Computed values

crystal	symmetry	case	theory	volume [Å³ per atom]	measured
ZrGeTe	P4/nmm	+2.4% uniaxial strain along [001]	DFT-LDA	20.8	unstrained ZrGeTe (P4/nmm): volume 21.42 Å³/atom (diffraction)
ordered CoGe0.25Si0.75	R3	+2% biaxial strain in the (0001) plane	GFN1-xTB (tight binding)	11.8	-
BN	F-43m	at 3 GPa	WC	5.8	BN (F-43m) at ambient pressure: volume 5.91 Å³/atom (diffraction)
ordered Sn0.5Si0.5C	R3m	-	GGA-PBEsol	13.1	-
Rb2LiCrF6	Fm-3m	-	PBE+U	14.5	-
WMo3SeTe7	Pm	+1.6% biaxial strain in the (001) plane	rev-vdW-DF2	25.3	-
Cu2InSb	P4/mmm	-	GGA-PBE	18.9	-
PbSe	Cmcm	-	rev-vdW-DF2	28.7	PbSe (Fm-3m): volume 28.71 Å³/atom (diffraction)
indium fluoride	P-3m1	at 12 GPa	GGA-PBEsol	11.7	InF3 (R-3c) at ambient pressure: volume 15.19 Å³/atom (diffraction)
Ti4Fe6CoGe6	Im-3m	-	GGA-PBE	13.4	-
In3Ga3WO12	R3	+2% biaxial strain in the (0001) plane	GGA-PBE	12.1	-
indium phosphide	-	-0.5% biaxial strain in the (001) plane	GGA-PBE	26.3	unstrained InP (F-43m): volume 25.27 Å³/atom (diffraction)